Calculated properties

| formula | space group | system | measured | functional | result |
|---|---|---|---|---|---|
| NiAs-type barium oxide | - | (10-10) in-plane biaxial strain of +2% | - | rigid-ion Morse (force field) | V/N 21.3 A^3/atom |
| PbGeP2 | No. 122 | - | - | GGA-PBEsol | formation energy from the elements 0.11 eV per atom |
| Co4Zn | I4/m | - | - | LDA (VWN) | net magnetization 1.18 Bohr magnetons per atom |
| MoY6O12 | No. 148 | +1.5% [11-20] uniaxial strain | - | HSE06 hybrid DFT | calculated E_gap 3.65 eV |
| SnGa2ZnAs4 | No. 121 | - | - | vdW-DF3-opt1 | formation energy from the elements -0.26 eV per atom |
| antiperovskite Mg3NSb | - | pressurized to 6 GPa | Mg3NSb (Pm-3m): smallest direct gap = 1.3 eV (film, 295 K, optical absorption onset) | evGW0@PBEsol | calculated smallest valence-to-conduction band gap at the same k-point 1.621 eV |
| In5P3As2 | No. 44 | - | - | r2SCAN meta-GGA | mass density 5.061 g/cm³; nearest-neighbor distance averaged over all atoms 2.574 Å; a-axis lattice constant 4.234 Å; lattice constant b 21.16 Å; lattice constant c 5.983 Å; mean bond length between the In site and its 4 nearest neighbours 2.592 Å |
| Mo2WS2Se4 | No. 8 | - | - | PET-MAD-S 1.6+D3(BJ) (machine-learned potential) | formation energy from the elements -0.83 eV per atom |